r2SCAN meta-GGA run on In4Ga3As4Sb3 (space group R3m), +1% (0001) biaxial strain finished: strain along the (0001) plane normal = -0.517 %
HSE06 hybrid DFT run on ZnTe (space group P42/mnm) finished: calculated minimum direct band gap = 2.242 eV, median optical transition energy = 5.363 eV; vs observed: ZnTe (F-43m): band gap 2.26 eV
optB88-vdW run on FeAc2NaSe6 (space group Fm-3m) finished: density of states within about 0.2 eV of the Fermi energy = 0.852 states/eV per atom, highest spin moment of any atom = 1.924 μ_B
r2SCAN meta-GGA run on Sc4ZnMgSe8 (space group F-43m), +1% (001) biaxial strain finished: mass density = 4.351 g cm⁻³, mean nearest-neighbour (NN) spacing = 2.572 Å, distance from selenium to the closest atom in its first coordination shell = 2.498 Å, distance from Se to its farthest first-shell neighbor = 2.737 Å, strain along the (001) plane normal = -1.223 %
DFT (PBEsol) run on La2Sr3BaO6 (space group C2) finished: E_f = -2.82 eV/atom
HSE06 hybrid DFT run on RbK4CuAs2 (space group R-3m), on the lattice of RbK4CuSb2 (remark: doubtful: the differences between the cells may be largely numerical noise or rounding) finished: elastic constant C11 = 15.57 GPa, elastic constant C12 = 4.62 GPa, elastic constant C13 = 2.59 GPa
MACE-MPA-0 (machine-learned potential) run on CrTa11 (space group Cmmm) finished: Voigt–Reuss–Hill shear modulus = 45.36 GPa, aggregate Young's modulus Y (VRH) = 126.9 GPa, polycrystalline Poisson's ratio ν (Hill average) = 0.399, isotropic aggregate VP = 4.103 km s⁻¹, aggregate shear-wave velocity VS = 1.682 km s⁻¹, Debye temperature derived from elastic moduli = 217.8 K
TM run on ZnSbP (space group P3m1) finished: mean atomic volume = 19.1 Å³ per atom
EAM (force field) run on CoPt3 (space group I4/mmm) finished: elastic constant C44 = 103.7 GPa, polycrystalline Poisson's ratio ν (Hill average) = 0.373, isotropic aggregate VP = 4.518 km s⁻¹, aggregate shear-wave velocity VS = 2.033 km s⁻¹, Debye temperature derived from elastic moduli = 283.6 K
HSE06+D3(BJ) run on C4Se6 (space group P21/c) (remark: doubtful: it includes the strain energy of another functional's geometry) finished: E_f = 0.63 eV/atom
HISS run on CaPdPO6 (space group P312), -3.6% biaxial strain in the (0001) plane finished: calculated band gap = 0.00 eV
HSE06+D3 run on CH4 (space group I-43m), under 1 GPa finished: calculated minimum direct band gap = 9.699 eV
DFT (PBEsol) run on NiPt2Hf3Ge3 (space group P3m1) finished: electron effective mass m* = 0.99 m_e
GAM run on AlHf4C2Se (space group P-6m2) finished: density of states within about 0.2 eV of the Fermi energy = 0.176 states/eV per atom
DFT-LDA run on Zn4S2SeTe (space group Pm), -2.4% biaxial strain in the (001) plane finished: calculated minimum direct band gap = 0.390 eV
rev-vdW-DF2 run on Ga6Se5S (space group P3m1) finished: electron effective mass m* = 0.12 m_e